- WMoRuCo (Pmm2): r²SCAN V/N 13.8 A^3/atom
- bcc Ba: OFR2 V/N 61.7 A^3/atom; vs measured: volume = 62.50 Å³/atom (5 K, diffraction)
- Ba3MgO4 (P63/mmc): B1WC (remark: doubtful: it includes the strain energy of another functional's geometry) formation energy referenced to the P63/mmc phases of BaO and MgO 331.6 meV per atom
- Pt-Ag compound PtAg3 (Pm-3m), -1% biaxial strain parallel to (111): PET-OMAD-S (machine-learned potential) V/N 15.9 A^3/atom